r2SCAN predicts that Ba1 Se4 Sr1 Ti1 [#11] has a unit-cell parameter a of 7.129 Å, a length of lattice vector b of 7.070 Å, a unit cell dimension c of 8.972 Å, a volumetric mass density of 4.550 g/cm³, a ⟨dNN⟩ of 2.614 Å and a β (conventional cell) of 108.2 °. r2SCAN+D3(BJ) gives C2H8ClNOSi [#2] (remark: doubtful) a unit-cell parameter a of 5.635 Å. r2SCAN gives Ge1 Pb1 Sn2 [#122] (+1.5% [001] uniaxial strain) a unit-cell parameter a of 6.424 Å, a unit cell dimension c of 12.98 Å, a volumetric mass density of 6.415 g/cm³, a ⟨dNN⟩ of 2.738 Å, a minimum distance from Pb to its nearest neighbors of 2.912 Å and a longest Pb bond length in the first coordination shell of 2.912 Å. r2SCAN gives SrLaZn2Si2 [P-3m1] a unit-cell parameter a of 4.235 Å, a unit cell dimension c of 8.950 Å, a volumetric mass density of 4.938 g/cm³ and a ⟨dNN⟩ of 2.731 Å. HSE06+D3 gives Xe [#194] (under an applied pressure of 4.5 GPa) a unit-cell parameter a of 3.900 Å, a unit cell dimension c of 6.371 Å, a volumetric mass density of 5.196 g/cm³, a ⟨dNN⟩ of 3.900 Å, a minimum distance from Xe to its nearest neighbors of 3.900 Å and a longest Xe bond length in the first coordination shell of 3.901 Å. Experimentally, Xe (P63/mmc) has a = 4.34 Å (film, 26 K). Experimentally, Xe (fcc, Fm-3m) at ambient pressure has a density of 3.77 g/cm³. r2SCAN+D3(BJ) predicts that Mo1 Se4 Te2 W2 [#156] has a unit-cell parameter a of 3.370 Å, a unit cell dimension c of 20.79 Å, a volumetric mass density of 8.402 g/cm³ and a ⟨dNN⟩ of 2.594 Å. HSE06 gives Ba2 F6 Zn1 [#139] (biaxially strained by -3% in the (110) plane) a unit-cell parameter a of 4.145 Å, a unit cell dimension c of 15.72 Å, a volumetric mass density of 5.593 g/cm³, a ⟨dNN⟩ of 2.255 Å, a minimum distance from Zn to its nearest neighbors of 1.935 Å and a longest Zn bond length in the first coordination shell of 2.073 Å. HSE06 gives Se1 Te1 Zn2 [#160] (R3m chemical order, 50% hetero-pairs) a unit-cell parameter a of 4.191 Å, a unit cell dimension c of 41.04 Å, a volumetric mass density of 5.382 g/cm³ and a ⟨dNN⟩ of 2.518 Å.